When ordered Sc₂Se₁.₅S₀.₅Te (C2) (-1% biaxial strain parallel to (010)) is calculated with HSE06, the calculated VBM–CBM gap is 1.37 eV.
When AlAuTe₂ (I4̄2d) is calculated with r²SCAN, the calculated VBM–CBM gap is 0.73 eV.
When ordered Sr₀.₇₅Ca₀.₂₅O (Cmmm) is calculated with HSE06, the calculated VBM–CBM gap is 4.79 eV.
We ran TM on TiTa2C3 (Immm) (on the lattice of HfTa2C3) and found that its calculated VBM–CBM gap is 0.00 eV.
When Ga₃CuSr₂ (Pmm2) is calculated with PBEsol, the calculated VBM–CBM gap is 0.00 eV.
When ordered SiSe₀.₅S₁.₅ (P2₁) is calculated with r²SCAN+D3(BJ), the calculated VBM–CBM gap is 3.18 eV.
When IrTaO4 (I41md) is calculated with HSE06, the calculated VBM–CBM gap is 2.50 eV.
When MgGeN₂ (R3m) (+1% biaxial strain parallel to (101̄0)) is calculated with HSE06, the calculated VBM–CBM gap is 1.36 eV. Experimentally, MgGeN2 (Pna21) has a band gap of 4.28 eV (film, optical transmittance).
When graphane (CH) (P3̄m1) is calculated with MN12-SX, the calculated VBM–CBM gap is 4.36 eV.
When GaGeIO₆ (P312) is calculated with sX-LDA, the calculated VBM–CBM gap is 2.16 eV.
When CuNaS (P6₃/mmc) is calculated with PBEsol, the calculated VBM–CBM gap is 0.31 eV.
When Cu4SnSiS6 (Cm) (-1.2% biaxial strain in the (001) plane) is calculated with DD-PBE0, the calculated VBM–CBM gap is 1.16 eV. Experiment gives unstrained Cu2Sn0.5Si0.5S3 (alloy, Cc) a band gap of 1.4 eV.
When PbF₄ (I4/mmm) (+1.5% biaxial strain in (001), no Poisson relaxation) is calculated with HSE06@PBE, the calculated VBM–CBM gap is 3.68 eV.
We ran HSE06+D3 on SrTeSO₆ (R3) and found that its calculated VBM–CBM gap is 4.25 eV.
When ordered Ti₁.₅Zr₁.₅Au (R32) is calculated with HSE06, the calculated VBM–CBM gap is 0.00 eV.
When CuPtLa₂ (Amm2) (-3.6% biaxial strain in (100), no Poisson relaxation) is calculated with HSE06, the calculated VBM–CBM gap is 0.00 eV.